When As replacing P (site 4 of 4) in triclinic Ge₄RuP₄ (P1) (1 in 16) is calculated with r²SCAN, the unit-cell edge length a is 5.091 Å, the lattice parameter b is 5.793 Å, the cell parameter along the c axis is 6.353 Å, the doped-site bond distance d_avg, averaged over the 4 nearest neighbours is 2.430 Å and the change in average atomic volume is 0.622 %.

We ran PBEsol on hexagonal FePtNi₆ (P6̄m2) and found that its unit-cell edge length a is 5.027 Å, its cell parameter along the c axis is 4.089 Å, its ρ is 11.19 g/cm^3, its mean NN distance is 2.486 Å and its avg. distance from Ni to its 12 NNs is 2.508 Å.

We ran HSE06 on rhombohedral Ni₃ZnO₇ (R3̄) and found that its unit-cell edge length a is 7.331 Å and its cell parameter along the c axis is 14.31 Å.

When trigonal AlMoCN (P3m1) is calculated with r²SCAN, the unit-cell edge length a is 3.121 Å and the cell parameter along the c axis is 5.607 Å.

We ran r²SCAN on Fe substituting for Cu (site 3 of 4) in HfZrCu6 (Pmm2) (1 in 24) and found that its unit-cell edge length a is 4.397 Å, its lattice parameter b is 5.588 Å, its cell parameter along the c axis is 4.553 Å, its doped-site bond distance d_avg, averaged over the 12 nearest neighbours is 2.677 Å and its change in average atomic volume is -0.344 %.

We ran rVV10 on monoclinic HfZr₂TaSe₈ (P2/m) and found that its unit-cell edge length a is 6.483 Å, its lattice parameter b is 3.733 Å and its cell parameter along the c axis is 12.41 Å.

We ran r²SCAN on tetragonal MoIrCo₃Ni₃ (P4̄m2) and found that its unit-cell edge length a is 3.634 Å and its cell parameter along the c axis is 7.110 Å.

We ran PBEsol on CsCl-type CoSi (Pm-3m) and found that its unit-cell edge length a is 2.752 Å.

We ran r²SCAN on TiIr2Ga (I4/mmm) and found that its unit-cell edge length a is 4.077 Å and its cell parameter along the c axis is 6.884 Å.

When orthorhombic SrGa₂B₂O₇ (Cmcm) is calculated with HSE06, the unit-cell edge length a is 11.75 Å, the lattice parameter b is 8.360 Å and the cell parameter along the c axis is 5.745 Å. Experiment gives it a = 11.726, b = 8.374, c = 5.706 Å (diffraction, on the paper's own axes).

We ran PBEsol on a film, in (100) orientation, of PdAuAg (about 9 Å thick (on the ordered crystal's own axes)) and found that its unit-cell edge length a is 4.897 Å, its lattice parameter b is 8.479 Å, its mean NN distance is 2.778 Å and its geometric thickness (center to center of the outermost atoms) is 7.058 Å.

When Ag replacing Ni in ilmenite NiTiO₃ (1 in 8) is calculated with r²SCAN (remark: not the ground state), the unit-cell edge length a is 5.053 Å, the cell parameter along the c axis is 13.85 Å, the doped-site bond distance d_avg, averaged over the 6 nearest neighbours is 2.227 Å and the change in average atomic volume is 2.044 %.